formula; symmetry; system; method; remark; highest zone-center phonon [cm⁻¹]; experiment
TlBiS2; R-3m; at 2 GPa; r²SCAN; without LO-TO splitting; 251; -
NiAu4Ag; P4/mmm; -; EAM (force field); without LO-TO splitting; 192; -
NiS2; P-3m1; -; LDA; "doubtful: it relaxed to a cell whose proportions differ from the given one's by over 8%; without LO-TO splitting"; 354; NiS2 (Pa-3): highest zone-centre phonon 490 cm⁻¹ (Raman)
hexagonal Sc3In; P63/mmc; -; HSE12s; without LO-TO splitting; 249; -